Fe3Co8Pd (space group P2/m), -1% biaxial strain in the (010) plane by PET-OMat-S (machine-learned potential) => cell volume per atom 11.4 A^3/atom
orthorhombic CoFeNiPt (space group Pmmm, no. 47) by EAM (force field) => cell volume per atom 11.7 A^3/atom
CsCl-type thallium iodide by DFT (PBE) => cell volume per atom 39.0 A^3/atom; vs experiment: volume = 36.99 Å³/atom (diffraction)
trigonal ordered Hf0.5Zr0.5Se2 (space group P-3m1, no. 164) by PBE+D3(BJ) => cell volume per atom 24.3 A^3/atom